Cd3TeS2 (space group Cmc21)
functional: r2SCAN
lattice constant a: 12.97 Å
lattice constant b: 7.458 Å
lattice constant c: 7.041 Å
density: 5.159 g/cm³
mean distance to the nearest neighbour: 2.602 Å
shortest distance from Te to its first shell of neighbours: 2.825 Å

ordered Ta0.5Nb0.5P (space group Imm2, #44), -0.8% biaxial strain parallel to (001)
functional: PBE
lattice constant a: 3.305 Å
lattice constant b: 3.320 Å
lattice constant c: 11.52 Å
density: 8.823 g/cm³
mean distance to the nearest neighbour: 2.532 Å
shortest distance from P to its first shell of neighbours: 2.532 Å

Co4Ag3Al7 (space group P3m1, #156)
functional: r2SCAN
net magnetic moment: 0.32 μB/atom

wurtzite indium(III) nitride
functional: GFN1-xTB (tight binding)
volume: 17.4 Å³/atom
expt.: volume = 15.39 Å³/atom (diffraction)

L10 NiCu (space group P4/mmm)
functional: EAM (force field)
volume: 11.3 Å³/atom

SnO2 (space group P-3m1)
functional: LDA
calculated band gap: 1.49 eV
expt.: SnO2 (phase not stated): band gap = 3.5 eV (before swift heavy ion irradiation)

Sc2Ni2SnSe (space group R3m)
functional: PET-OMat-S (machine-learned potential)
elastic constant C44: 46.52 GPa

YRu3AlSi (space group P63/mmc, #194)
functional: MACE-MPA-0 (machine-learned potential)
bulk modulus: 159 GPa